We ran HSEsol on Zr$_2$TaIr (space group No. 131) and found that its density of states N(E) averaged over approximately E$_F$ ± 0.2 eV is 0.778 states/eV per atom.
When VPt$_5$ (space group No. 65) (constrained to the TiPt$_5$ lattice) is calculated with PBEsol, the density of states N(E) averaged over approximately E$_F$ ± 0.2 eV is 1.158 states/eV per atom, the degree of spin polarisation around E$_F$ is 20.57 % and the maximum local spin moment is 0.636 μB.
When Rh$_2$CuGe (space group No. 225) is calculated with HSEsol+SOC, the density of states N(E) averaged over approximately E$_F$ ± 0.2 eV is 0.266 states/eV per atom and the average Fermi velocity is 7.488 10⁵ m/s.
When Ba2Au (space group P-3m1) is calculated with PBEsol, the density of states N(E) averaged over approximately E$_F$ ± 0.2 eV is 0.776 states/eV per atom, the average Fermi velocity is 4.421 10⁵ m/s, the G$_{VRH}$ is 6.19 GPa, the E$_{Hill}$ is 16.07 GPa, the elastic stiffness constant C$_{11}$ is 28.15 GPa and the elastic stiffness constant C$_{12}$ is 9.69 GPa.
We ran LDA on Pd$_3$Cu$_5$ (space group No. 65) (remark: doubtful) and found that its density of states N(E) averaged over approximately E$_F$ ± 0.2 eV is 0.421 states/eV per atom.
When RuRhPtAl$_3$ (space group No. 38) (-1.5% equibiaxial strain in (001)) is calculated with HSE06, the density of states N(E) averaged over approximately E$_F$ ± 0.2 eV is 0.149 states/eV per atom, the strain-induced change in total energy is 8.118 meV/atom and the mean in-plane normal stress in the tension-positive convention is -6.535 GPa.
We ran HSE06 on IrAl$_3$ (space group No. 13) (remark: doubtful: differences from other cells or methods may come from unequal k-meshes, smearings or other settings) and found that its density of states N(E) averaged over approximately E$_F$ ± 0.2 eV is 0.233 states/eV per atom.
We ran r²SCAN-L on L10 iron platinum (space group No. 123) ([100] axis strained uniaxially by +1%) and found that its density of states N(E) averaged over approximately E$_F$ ± 0.2 eV is 0.665 states/eV per atom, its average Fermi velocity is 4.995 10⁵ m/s, its degree of spin polarisation around E$_F$ is -47.55 %, its maximum local spin moment is 3.038 μB, its strain-induced change in total energy is 0.427 meV/atom and its uniaxial stress (tension positive) is 2.744 GPa. In experiments on FePt (P4/mmm), the ordered moment is 2.8 μB (for Fe, by neutron diffraction, on a bulk sample).
We ran SCAN+rVV10 on SnSTe (space group No. 12) (+1.6% equibiaxial strain in (100)) and found that its density of states N(E) averaged over approximately E$_F$ ± 0.2 eV is 0.167 states/eV per atom.
When W$_2$Au$_3$Zn (space group No. 123) is calculated with MS2, the density of states N(E) averaged over approximately E$_F$ ± 0.2 eV is 0.569 states/eV per atom.
We ran MS-B86bl on B4N2PAs (space group P3m1) (+1.5% shear strain between [11-20] and [0001]) and found that its density of states N(E) averaged over approximately E$_F$ ± 0.2 eV is 0.050 states/eV per atom, its strain-induced change in total energy is 0.991 meV/atom and its τ is 2.215 GPa.
We ran WC on V$_7$W (space group No. 139) and found that its density of states N(E) averaged over approximately E$_F$ ± 0.2 eV is 1.580 states/eV per atom.
When Sc$_3$Ru$_2$Al (space group No. 123) is calculated with r2SCAN, the density of states N(E) averaged over approximately E$_F$ ± 0.2 eV is 0.473 states/eV per atom.
When Ni$_2$GaSi (space group No. 194) is calculated with PBEsol, the density of states N(E) averaged over approximately E$_F$ ± 0.2 eV is 0.321 states/eV per atom, the G$_{VRH}$ is 35.02 GPa, the E$_{Hill}$ is 98.51 GPa, the elastic stiffness constant C$_{11}$ is 283.9 GPa, the elastic stiffness constant C$_{12}$ is 113.5 GPa and the elastic stiffness constant C$_{13}$ is 115.8 GPa.
When Ru2Ni (space group I4/mmm) (on the lattice of Ru2Pt) is calculated with HSE03+SOC, the density of states N(E) averaged over approximately E$_F$ ± 0.2 eV is 0.984 states/eV per atom and the average Fermi velocity is 4.390 10⁵ m/s.
We ran PBEsol on L21 Co$_2$FeAl (+1.5% uniaxial deformation along [111], cell otherwise fixed) and found that its density of states N(E) averaged over approximately E$_F$ ± 0.2 eV is 0.277 states/eV per atom, its average Fermi velocity is 6.032 10⁵ m/s, its degree of spin polarisation around E$_F$ is 58.02 %, its maximum local spin moment is 2.747 μB, its strain-induced change in total energy is 3.078 meV/atom and its uniaxial stress (tension positive) is 5.760 GPa. In the lab, CoFe0.5Al0.5 (Pm-3m) shows an ordered moment of 2.68 μB (film, 10 nm, for Fe, 300 K, XMCD sum rules).
We ran WC on ZrTi$_2$Ru (space group No. 123) and found that its density of states N(E) averaged over approximately E$_F$ ± 0.2 eV is 1.038 states/eV per atom and its average Fermi velocity is 3.080 10⁵ m/s.
When Zr$_2$SSe$_2$Te (space group No. 156) is calculated with r²SCAN+SOC, the density of states N(E) averaged over approximately E$_F$ ± 0.2 eV is 0.154 states/eV per atom.
We ran r2SCAN on MoNi (space group No. 11) and found that its density of states N(E) averaged over approximately E$_F$ ± 0.2 eV is 0.869 states/eV per atom, its G$_{VRH}$ is 91.25 GPa, its E$_{Hill}$ is 244.8 GPa, its isotropic Poisson ratio (VRH) is 0.342, its v$_L$ (polycrystal) is 6.169 km s⁻¹ and its transverse wave speed c$_T$ in a polycrystalline solid is 3.026 km s⁻¹.
When Sc3S2 (space group R-3m) is calculated with LDA, the density of states N(E) averaged over approximately E$_F$ ± 0.2 eV is 0.952 states/eV per atom.
We ran HISS on Ta3Mo2 (space group I4/mmm) and found that its density of states N(E) averaged over approximately E$_F$ ± 0.2 eV is 0.792 states/eV per atom.
We ran MS2 on ZrCuAl2 (space group Cmcm) and found that its density of states N(E) averaged over approximately E$_F$ ± 0.2 eV is 0.688 states/eV per atom.
When Nb$_2$Ru (space group No. 164) (under an applied pressure of 6 GPa) is calculated with HSE06, the density of states N(E) averaged over approximately E$_F$ ± 0.2 eV is 0.315 states/eV per atom.
When SrGaB2O6 (space group R-3) is calculated with PBEsol, the density of states N(E) averaged over approximately E$_F$ ± 0.2 eV is 0.704 states/eV per atom, the G$_{VRH}$ is 41.27 GPa, the E$_{Hill}$ is 109.8 GPa, the elastic stiffness constant C$_{11}$ is 215.8 GPa, the elastic stiffness constant C$_{12}$ is 88.31 GPa and the elastic stiffness constant C$_{13}$ is 78.24 GPa.